DFT results

Within PBE, antiperovskite La₃AlC (+1.2% shear strain between [110] and [001]) is found to have an electronic DOS in a window of about ±0.2 eV centered on the Fermi energy of 0.789 states/eV per atom.
Within B3LYP, FeAlN₂O₈ (No. 5) is found to have a magnetization M of 0.42 μ_B/atom.
Within PBE, TiNbN2 (P4/mmm) (on the lattice of ZrNbN2) (remark: doubtful) is found to have an average Fermi velocity of 6.693 10⁵ m/s.
WMo3S8 (Pmm2) was studied in HSE06, where its calculated bandgap energy equals 1.35 eV.
ThSbTe (No. 129) (+1% biaxial strain in the (001) plane) was studied in r²SCAN+rVV10, where its electronic DOS in a window of about ±0.2 eV centered on the Fermi energy equals 0.388 states/eV per atom.
Within PBEsol, Hf₄VC₅ (No. 166) is found to have a formation energy from the elements of -0.85 eV atom⁻¹.
Within mBJ, Ti₄Pt₃NiGe₄ (No. 160) (+1.5% biaxial strain in the (0001) plane) is found to have a calculated bandgap energy of 0.82 eV.
Within PBEsol, WC-type niobium(III) nitride (-3% biaxial strain in the (0001) plane) is found to have an electronic DOS in a window of about ±0.2 eV centered on the Fermi energy of 0.102 states/eV per atom, an energy difference ΔE with respect to the unstrained lattice of 50.28 meV atom⁻¹ and an average of the two in-plane principal stresses (tension taken as positive) of -26.05 GPa.
Within LDA, K2SeBr6 (Fm-3m) (+2% uniaxial strain along [110]) is found to have a calculated bandgap energy of 1.21 eV.
Mg3Mn3CrO8 (C2/m) was studied in PBE+U, where its length of lattice vector a equals 10.46 Å, its length of lattice vector b equals 6.131 Å, its lattice parameter c equals 6.196 Å and its conventional unit-cell parameter β equals 126.0 degrees.
Ga₂TeSe (No. 156) (at 6 GPa) was studied in PBE+D3(BJ), where its volume change equals -12.41 %.
Within PET-MAD-S 1.6 (machine-learned potential), NaY2ScS4 (C2/m) (-3% uniaxial strain along [010]) is found to have an atomic volume of 20.2 Å³/atom.
Co3NiSi8 (Cmmm) (+4.5% uniaxial strain along [100], other dimensions held) was studied in GFN1-xTB (tight binding), where its energy difference ΔE with respect to the unstrained lattice equals 16.71 meV atom⁻¹ and its σ_uniaxial (tensile > 0) equals 7.860 GPa.
Within PBEsol, Zn₂GeSiN₄ (No. 7) (-3% biaxial strain in the (010) plane) is found to have a first-shell Zn bond distance (max.) of 2.020 Å and a lattice strain Δd/d0 of the (010) planes of 2.125 %.
Ni3Ir (Pmm2) was studied in SevenNet-0 (machine-learned potential), where its K0 equals 245 GPa.
Cd2Zn3Se4Te (Imm2) (-3% biaxial strain in the (001) plane) was studied in PBE, where its energy difference ΔE with respect to the unstrained lattice equals 9.517 meV atom⁻¹ and its average of the two in-plane principal stresses (tension taken as positive) equals -1.845 GPa.
SnGeSeTe (No. 31) was studied in vdW-DF-C09 (remark: doubtful: the gap is so narrow that the bands may be inverted), where its mh* (harmonic average over directions) equals 0.206 mₑ.
Pb2O3 (P21/c) was studied in HSE06@PBE, where its calculated bandgap energy equals 1.91 eV.
A 2D sheet of tantalum disulphide was studied in LDA (VWN), where its electronic DOS in a window of about ±0.2 eV centered on the Fermi energy equals 0.744 states/eV per atom.
Within rev-vdW-DF2, Ge2BiGaTe5 (P3m1) is found to have a calculated bandgap energy of 0.00 eV.
W₅MoN₆ (No. 187) (+1.5% biaxial strain in the (0001) plane) was studied in PET-OMat-S (machine-learned potential), where its atomic volume equals 10.5 Å³/atom.
Ga₅InN₆ (No. 156) (+1% biaxial strain in the (0001) plane, other dimensions held) was studied in PET-MAD-S 1.6 (machine-learned potential), where its energy difference ΔE with respect to the unstrained lattice equals 3.221 meV atom⁻¹ and its average of the two in-plane principal stresses (tension taken as positive) equals 4.161 GPa.
Within GFN1-xTB (tight binding), elemental tin (No. 74) (-3% biaxial strain in the (001) plane) (remark: doubtful) is found to have an atomic volume of 21.3 Å³/atom. When unstrained Sn (I41/amd) is measured, the volume is 27.06 Å³/atom (298 K, diffraction).
A sheet of Hf2N2ClBr was studied in r²SCAN (remark: doubtful), where its EA equals 4.34 eV.